Relaxed structures from a DFT study of Ba on Ge's site in GeSe (Pnma)

They can include metastable forms and reference structures, such as a clean host or a free molecule. Learned potentials proposed many of the starting structures, and made any amorphous part.

A periodic cell (BaGe23Se24), relaxed in r2SCAN+rVV10 with forces of up to 0.10 eV/Å left:
48
Lattice="0 -3.7969 -9.0978 0 -11.3908 0 -10.9665 0 -4.5489" pbc="T T T"
Ge -9.553 -10.41 -13.008
Ge -9.635 -6.646 -12.969
Se -9.166 -8.523 -11.369
Se -9.229 -12.19 -11.293
Se -9.338 -4.852 -11.214
Ge -6.8 -12.249 -10.804
Ge -6.657 -8.482 -10.767
Ge -6.831 -4.713 -10.843
Ge -1.583 -12.26 -9.642
Ge -1.358 -8.557 -9.591
Ge -1.574 -4.848 -9.645
Se -7.108 -2.816 -9.167
Se -7.037 -10.36 -9.065
Se -6.999 -6.584 -9.114
Se -3.928 -12.369 -8.955
Se -3.814 -8.587 -8.975
Se -3.929 -4.81 -8.983
Ge -9.518 -6.566 -8.752
Ge -9.531 -10.415 -8.657
Ge -9.571 -2.847 -8.653
Ge -4.129 -10.471 -7.253
Ge -4.171 -6.738 -7.275
Ge -4.134 -2.907 -7.263
Se -9.175 -12.333 -6.976
Se -9.31 -4.729 -6.968
Se -9.285 -8.485 -6.929
Se -1.602 -2.859 -6.767
Se -1.619 -10.453 -6.735
Se -1.64 -6.674 -6.736
Ge -6.69 -12.314 -6.283
Ge -6.795 -8.506 -6.299
Ge -6.864 -4.678 -6.276
Ge -1.258 -12.34 -5.059
Ge -1.278 -4.767 -5.087
Ge -1.291 -8.555 -5.032
Se -6.918 -10.421 -4.656
Se -3.771 -12.407 -4.579
Se -7.122 -6.59 -4.603
Se -3.782 -4.787 -4.552
Se -7.179 -2.797 -4.585
Ba -10.034 -10.452 -4.466
Se -3.787 -8.571 -4.545
Ge -4.344 -10.506 -2.96
Ge -4.259 -6.684 -2.894
Ge -4.226 -2.906 -2.9
Se -1.812 -10.467 -2.166
Se -1.78 -6.625 -2.199
Se -1.756 -2.892 -2.203

A periodic cell (BaGe47Se48), relaxed in r2SCAN+rVV10:
96
Lattice="-10.9665 0 9.0978 10.9665 0 9.0978 0 11.3908 9.0978" pbc="T T T"
Se -1.682 0.959 2.327
Ge -1.363 2.88 4.02
Se 3.862 0.96 4.545
Ge 1.365 0.96 5.047
Ge 1.37 4.789 5.061
Ge -4.135 0.957 6.29
Se 1.584 2.872 6.758
Se 1.612 6.695 6.826
Se -1.636 0.956 6.859
Se -1.638 4.76 6.864
Ge 4.067 2.87 7.325
Ge -1.335 2.855 8.555
Ge -1.371 6.636 8.577
Se 3.82 0.959 9.024
Se -6.934 0.957 9.105
Se -3.832 2.865 9.125
Se 6.967 2.879 9.145
Se 3.834 4.755 9.052
Se -3.878 6.641 9.147
Ba -10.083 0.955 9.272
Ge 1.329 0.958 9.625
Ge 1.345 4.74 9.641
Ge 1.365 8.537 9.783
Ge -4.182 0.956 10.799
Ge 6.775 0.96 10.85
Ge -4.148 4.735 10.84
Ge 6.793 4.803 10.864
Ge -4.176 8.501 10.866
Se 1.614 2.843 11.335
Se -1.645 0.954 11.408
Se -1.636 4.742 11.407
Se 1.633 6.583 11.382
Se -1.656 8.548 11.397
Se -9.38 3.012 11.569
Se 1.585 10.297 11.575
Ge -6.911 2.899 11.948
Ge 4.115 2.86 11.893
Ge -6.826 6.677 11.949
Ge 4.145 6.632 11.954
Ge 4.056 10.411 11.953
Ge -1.366 2.839 13.107
Ge -1.356 6.645 13.09
Ge -1.36 10.43 13.116
Se 3.891 0.956 13.585
Se 3.859 4.724 13.624
Se -7.107 8.582 13.619
Se -3.879 2.858 13.663
Se 7.102 2.857 13.685
Se -7.073 4.815 13.686
Se 7.1 6.643 13.67
Se -3.864 6.665 13.663
Se 3.894 8.492 13.691
Se -3.863 10.451 13.683
Ge 1.41 0.956 14.15
Ge 1.357 4.765 14.197
Ge 1.369 8.52 14.16
Ge -4.213 0.957 15.339
Ge -4.204 4.768 15.339
Ge 6.762 8.538 15.347
Ge 6.819 4.753 15.389
Ge -4.148 8.552 15.382
Se 1.711 2.846 15.85
Se -1.688 4.777 15.947
Se 1.606 6.612 15.923
Se 1.582 10.44 15.857
Se -1.705 0.955 15.984
Se -1.638 8.545 15.958
Se 9.278 8.53 15.952
Ge 4.066 10.441 16.421
Ge 4.245 2.836 16.55
Ge 4.09 6.61 16.491
Ge -6.871 6.698 16.498
Ge -6.718 10.469 16.551
Ge -1.594 2.962 17.638
Ge 9.368 10.345 17.645
Ge -1.372 6.672 17.672
Ge -1.333 10.448 17.652
Se 3.833 8.551 18.146
Se 3.867 4.738 18.238
Se -3.879 6.666 18.243
Se -7.1 8.569 18.243
Se -3.833 10.442 18.22
Se 6.964 10.43 18.245
Ge 1.345 8.566 18.736
Ge 1.367 4.769 18.872
Ge -4.151 8.572 19.935
Se 1.613 10.465 20.43
Se -1.655 4.757 20.495
Se 1.631 6.725 20.474
Se -1.639 8.56 20.505
Ge 4.113 10.447 20.987
Ge -1.36 6.66 22.19
Ge -1.368 10.461 22.206
Se -3.881 10.446 22.765
Ge 1.359 8.54 23.296
Se 1.713 10.46 24.948

A periodic cell (BaGe23Se24), relaxed in HSE06:
48
Lattice="0 -3.7969 -9.0978 0 -11.3908 0 -10.9665 0 -4.5489" pbc="T T T"
Ge -9.543 -10.398 -12.998
Ge -9.615 -6.646 -12.955
Se -9.165 -8.52 -11.353
Se -9.242 -12.17 -11.272
Se -9.346 -4.854 -11.199
Ge -6.816 -12.239 -10.792
Ge -6.676 -8.484 -10.759
Ge -6.847 -4.72 -10.825
Ge -1.586 -12.276 -9.654
Ge -1.577 -4.844 -9.657
Ge -1.364 -8.564 -9.6
Se -7.115 -2.811 -9.164
Se -7.032 -10.355 -9.058
Se -6.995 -6.591 -9.101
Se -3.93 -12.365 -8.964
Se -3.813 -8.595 -8.973
Se -3.929 -4.816 -8.995
Ge -9.505 -6.574 -8.725
Ge -9.515 -10.399 -8.641
Ge -9.567 -2.84 -8.639
Ge -4.141 -10.471 -7.258
Ge -4.164 -6.738 -7.281
Ge -4.136 -2.912 -7.284
Se -9.156 -12.318 -6.978
Se -9.301 -4.724 -6.963
Se -9.275 -8.484 -6.913
Se -1.625 -2.863 -6.764
Se -1.642 -10.458 -6.744
Se -1.645 -6.679 -6.745
Ge -6.682 -12.315 -6.291
Ge -6.784 -8.508 -6.289
Ge -6.861 -4.674 -6.269
Ge -1.283 -12.339 -5.07
Ge -1.285 -4.775 -5.097
Ge -1.304 -8.562 -5.048
Se -6.903 -10.433 -4.66
Se -3.789 -12.41 -4.591
Se -3.791 -8.567 -4.552
Se -7.116 -6.588 -4.598
Se -3.779 -4.79 -4.567
Se -7.173 -2.787 -4.58
Ba -10.008 -10.441 -4.455
Ge -4.324 -10.507 -2.968
Ge -4.248 -6.68 -2.908
Ge -4.221 -2.912 -2.916
Se -1.81 -10.469 -2.18
Se -1.787 -6.643 -2.203
Se -1.762 -2.893 -2.208

A periodic cell (BaGe23Se24), relaxed in DD-RSH-CAM:
48
Lattice="0 -3.7969 -9.0978 0 -11.3908 0 -10.9665 0 -4.5489" pbc="T T T"
Ge -9.553 -10.402 -12.999
Ge -9.629 -6.644 -12.955
Se -9.163 -8.52 -11.354
Se -9.238 -12.174 -11.266
Se -9.346 -4.85 -11.194
Ge -6.803 -12.239 -10.79
Ge -6.661 -8.483 -10.761
Ge -6.835 -4.717 -10.825
Ge -1.583 -12.272 -9.651
Ge -1.575 -4.846 -9.654
Ge -1.354 -8.563 -9.6
Se -7.115 -2.811 -9.16
Se -7.032 -10.354 -9.055
Se -6.993 -6.59 -9.101
Se -3.934 -12.365 -8.966
Se -3.812 -8.597 -8.975
Se -3.934 -4.819 -8.996
Ge -9.514 -6.573 -8.731
Ge -9.524 -10.4 -8.644
Ge -9.577 -2.84 -8.64
Ge -4.15 -10.472 -7.255
Ge -4.176 -6.742 -7.279
Ge -4.145 -2.912 -7.281
Se -9.154 -12.318 -6.977
Se -9.304 -4.726 -6.961
Se -9.278 -8.482 -6.912
Se -1.622 -2.862 -6.768
Se -1.64 -10.457 -6.747
Se -1.645 -6.679 -6.748
Ge -6.671 -12.314 -6.293
Ge -6.777 -8.507 -6.291
Ge -6.855 -4.673 -6.27
Ge -1.271 -12.339 -5.069
Ge -1.275 -4.774 -5.099
Ge -1.293 -8.562 -5.047
Se -6.899 -10.432 -4.656
Se -3.788 -12.411 -4.595
Se -3.79 -8.568 -4.554
Se -7.116 -6.589 -4.594
Se -3.78 -4.792 -4.572
Se -7.176 -2.785 -4.578
Ba -10.005 -10.44 -4.452
Ge -4.336 -10.509 -2.968
Ge -4.261 -6.68 -2.909
Ge -4.231 -2.914 -2.917
Se -1.809 -10.469 -2.181
Se -1.789 -6.641 -2.205
Se -1.762 -2.893 -2.211
